Simulation summary

Crystal & Space group & System & Method & Atomic volume [Å3/atom] & measured \\
\hline
CuGaI4 & I-4, No. 82 & under 1 GPa pressure & HSE & 35.9 & CuGaI4 (I-4) at ambient pressure: volume = 35.91 Å³/atom (diffraction) \\
epsilon1-Cu3Ge & Pmmn & +3% biaxial strain in the (010) plane & HSE & 13.2 & - \\